Computed values

HgBi₂O₆ [P4₂/mnm, #136] / DFT (PBE) (remark: doubtful) / formation enthalpy -0.57 eV per atom
B₂NSb [Cmm2, #35] / DFT-LDA (remark: doubtful: it includes the strain energy of another functional's geometry) / formation enthalpy 0.50 eV per atom
LaTiO₂Se [P4/mmm, #123] / DFT (PBEsol) / formation enthalpy -2.39 eV per atom
AuZn₄Al₅ [Cm, #8] / rev-vdW-DF2 (remark: doubtful: it includes the strain energy of another functional's geometry) / formation enthalpy 0.01 eV per atom
ZrCr₆Si₆ [P6/mmm, #191] / DFT (PBE) / formation enthalpy -0.40 eV per atom
Cu₂SSe [P6̄m2, #187] / DFT (PBE) / formation enthalpy -0.04 eV per atom
Na₅LiTe₆ [P6̄2m, #189] / DFT-LDA (remark: doubtful: it includes the strain energy of another functional's geometry) / formation enthalpy -0.68 eV per atom
Ru₂Ni₃Zn [P4/mmm, #123] / vdW-DF2 (remark: doubtful: it includes the strain energy of another functional's geometry) / formation enthalpy 0.11 eV per atom
GeSc₂Se₂Te₂, sheet / PET-OMat-S (machine-learned potential) / formation enthalpy -1.08 eV per atom
PtCuAl₂ [P4/mmm, #123] / r2SCAN meta-GGA / formation enthalpy -0.62 eV per atom
Co₂Ag₂AlAs [P3m1, #156] / rSCAN (remark: doubtful: it includes the strain energy of another functional's geometry) / formation enthalpy 0.13 eV per atom
NiAl₅ [C2/m, #12] / rSCAN (remark: doubtful: it includes the strain energy of another functional's geometry) / formation enthalpy -0.15 eV per atom
Zr₃Ge₃N₈ [R3, #146] / DFT (PBE) (remark: doubtful) / formation enthalpy -0.59 eV per atom
SbFeNi₂O₆ [R3, #146] / DFT (PBE) / formation enthalpy -1.05 eV per atom
rock-salt ZnTe / r2SCAN meta-GGA / formation enthalpy -0.23 eV per atom; vs experimental value: ZnTe (F-43m): formation enthalpy -28.1 kcal/mol (298 K)
ZrGe₂SiO₈ [Imm2, #44] / SevenNet-l3i5+D3(BJ) (machine-learned potential) / formation enthalpy -2.26 eV per atom
Cs₂PbZnBr₆ [I4/m, #87] / LAK (remark: doubtful: it includes the strain energy of another functional's geometry) / formation enthalpy -1.64 eV per atom
NbWTi₂O₈ [Imm2, #44] / DFT (PBE) / formation enthalpy -2.60 eV per atom
rock-salt ZnO [Fm-3m] / DFT-LDA / formation enthalpy -1.53 eV per atom; vs experimental value: ZnO (P63mc): formation enthalpy -350.46 kJ/mol (single crystal, 298.15 K, calorimetry)
Pb₃Sn₂ZnSe₆ [P4mm, #99] / r2SCAN meta-GGA / formation enthalpy -0.52 eV per atom
SbBN₂ [Pmmn, #59] / DFT-LDA (remark: doubtful: it includes the strain energy of another functional's geometry) / formation enthalpy -0.01 eV per atom
HgSTe4 [Pmmn] / DFT (PBE) (remark: doubtful) / formation enthalpy 0.15 eV per atom
Bi₂FeAlO₆ [P4/mmm, #123] / DFT (PBE) / formation enthalpy -1.52 eV per atom
Sb₃V₃N₈ [Pm, #6] / PET-OMAD-S (machine-learned potential) / formation enthalpy -0.18 eV per atom
K2FCl [P4/mmm] / DFT-LDA / formation enthalpy -2.40 eV per atom
TiNb₃Cu₆Al₂ [P3̄m1, #164] / PET-OMat-S (machine-learned potential) / formation enthalpy -0.03 eV per atom
MoB [I4₁/amd, #141] / revTPSS / formation enthalpy -0.59 eV per atom; vs experimental value: formation enthalpy -103.9 kJ/mol (powder, 298 K)
Li6PtPb2 [P-62m] / MACE-MPA-0 (machine-learned potential) / formation enthalpy -0.32 eV per atom
Ge2ZrTiO6 [P4mm] / DFT (PBE) (remark: doubtful: it includes the strain energy of another functional's geometry) / formation enthalpy -2.17 eV per atom
NiCuAl₄ [P4/mmm, #123] / DFT (PBE) / formation enthalpy -0.22 eV per atom
Co₂InSb [P2₁, #4] / r2SCAN meta-GGA (remark: doubtful: it includes the strain energy of another functional's geometry) / formation enthalpy 0.25 eV per atom
ZrTaN2 [P-3m1] / LAK (remark: doubtful: it includes the strain energy of another functional's geometry) / formation enthalpy -1.13 eV per atom